First-principles data

Cl₂Pd, neutral Pd vacancy in a sheet, 36 atoms/cell; GGA-PBEsol (remark: doubtful); calculated largest energy gap near the Fermi level 0.428 eV
Ca2SeTe [P4/mmm]; DD-RSH-CAM; calculated largest energy gap near the Fermi level 3.039 eV; calculated energy separation between the highest filled and lowest empty states 3.039 eV
Ba2BiNbO6 [R3], neutral Ba vacancy (site 2 of 2), 30-atom cell, from the pure elements; GGA-PBEsol; E_f 6.44 eV
(010) F₆Ge₂Pb surface [C2/m, No. 12], 13.9-Å-thick slab; LDA (remark: doubtful: it includes the strain energy of another functional's geometry); surface energy 0.09 J m⁻²
BCuSTe [I2₁2₁2₁, No. 24]; SOGGA; V/N 16.9 Å³ per atom
ordered Ga₀.₅Al₀.₅P₀.₅As₀.₅ [P3m1, No. 156], P-site Ge, on 1 of 9 sublattice sites; r²SCAN; substitutional energy 2.20 eV
GeIr [Pnma, No. 62]; GGA-PBEsol; unit cell dimension a 5.550 Å; b 3.559 Å; lattice constant c 6.247 Å; density 14.26 g cm⁻³; average distance from each atom to its closest neighbor 2.481 Å; smallest interatomic separation 2.481 Å; vs experiment: a = 5.611, b = 3.49, c = 6.281 Å (diffraction, on the paper's own axes)
HNSr [Cmcm, No. 63]; GGA-PBEsol; V/N 14.6 Å³ per atom
Rb2O4ICl [C2/m]; HSE; V/N 22.0 Å³ per atom
ordered In₀.₅Al₀.₅P₀.₃₇₅As₀.₆₂₅ [Cm, No. 8], neutral In vacancy (site 4 of 4), 32-atom cell, μi = μi(pure element); r²SCAN; E_f 4.09 eV
HfCuAl2 [P4/mmm], V substituting for Hf, 1 in 8; GGA-PBEsol; density of states within about 0.4 eV of the Fermi energy 0.388 states/eV per atom
Co₄Mn₂Pt₃ [C2/m, No. 12]; HISS; magnetic moment per atom 1.86 μB/atom
Mo₂S₆Ta [Cm, No. 8]; HSE06+D3(BJ); calculated band gap 0.00 eV
GaNb₆Ti [Amm2, No. 38], Ga-site Al, on 1 of 4 sublattice sites; HSE03; density of states within about 0.4 eV of the Fermi energy 0.912 states/eV per atom
(001) S₃Sc₂ surface [Fddd, No. 70], 21.8-Å-thick slab; GGA-PBEsol; CBM depth below vacuum 4.44 eV
USb [Fm-3m], neutral U-on-Sb antisite, 32-atom cell; optPBE-vdW; density of states within about 0.4 eV of the Fermi energy 2.777 states/eV per atom; spin polarization near EF 71.48 %; net magnetic moment of the simulation cell (spin only) 33.8 μB; highest spin moment of any atom 2.358 μB
Mo₃Se₇TaTe [P3m1, No. 156], neutral Se vacancy (site 2 of 7), 36 atoms/cell; HSE; density of states within about 0.4 eV of the Fermi energy 0.111 states/eV per atom
K2MgC2O6 [R-3m], neutral H interstitial, 33-atom cell, from the pure elements; r²SCAN (remark: doubtful: it includes the strain energy of another functional's geometry); E_f 2.73 eV
(001) Nb₃Ru surface [Cmcm, No. 63], 4.5-Å-thick slab; HSE; calculated band gap 0.00 eV
NSiTi₂ [P6₃/mmc, No. 194], neutral antisite N on the Si sublattice, 32 atoms/cell; r²SCAN+D3(BJ)-ATM; density of states within about 0.4 eV of the Fermi energy 0.416 states/eV per atom
AgCu₂Pd₃ [P4/mmm, No. 123], neutral H interstitial defect, 24 atoms/cell; GGA-PBEsol; density of states within about 0.4 eV of the Fermi energy 0.894 states/eV per atom
La5Ge2Te [Fmmm], Bi substituting for Ge (site 2 of 2), 1 in 8; r²SCAN; density of states within about 0.4 eV of the Fermi energy 1.086 states/eV per atom
Pt₉ScSn₂ [P4/mmm, No. 123], Sn-site Bi, on 1 of 4 sublattice sites; HISS; density of states within about 0.4 eV of the Fermi energy 0.323 states/eV per atom
HfN₅Y₄ [I4/m, No. 87]; PET-OMat-S (machine-learned potential); ΔEf -1.82 eV atom⁻¹
CeSbTe, (001) thin film, ≈9-Å-thick layer; PBEsol+SOC; calculated band gap 0.00 eV
(100) CdO₆SnW surface [P4₂nm, No. 102], 9.7-Å-thick slab; GGA-PBEsol; surface energy 0.85 J m⁻²
BK₂LiP₂ [C2/m, No. 12]; r²SCAN; modulus of rigidity (Hill average) 12.58 GPa; Hill-averaged Young's modulus 32.14 GPa; Hill-averaged Poisson ratio 0.278; isotropic aggregate VP 4.791 km s⁻¹; vt (polycrystal) 2.658 km s⁻¹; Debye temperature from elastic constants 303.3 K
(112̄0) NiRh₃Ru₄ surface [P6̄m2, No. 187], 6.7-Å-thick slab; GGA-PBEsol; density of states within about 0.2 eV of the Fermi energy 1.490 states/eV per atom; spin polarization near EF -9.30 %; highest spin moment of any atom 0.581 μB
Sb₂Se₂Te [R3m, No. 160], Se-site Si (6-fold site), on 1 of 14 sublattice sites; r²SCAN+D3(BJ); substitutional energy 2.20 eV
ordered LaRuGe₀.₅Si₀.₅ [P4mm, No. 99], neutral antisite Ge on the Si sublattice, 24 atoms/cell; HSE; density of states within about 0.4 eV of the Fermi energy 0.564 states/eV per atom
As₇O₂₄SbZn₁₂ [P1, No. 1]; GGA-PBEsol; average ε∞ 3.545; directionally averaged long-wavelength refractive index 1.883
C₅Ta₆ [C2/m, No. 12]; r²SCAN; ΔEf -0.76 eV atom⁻¹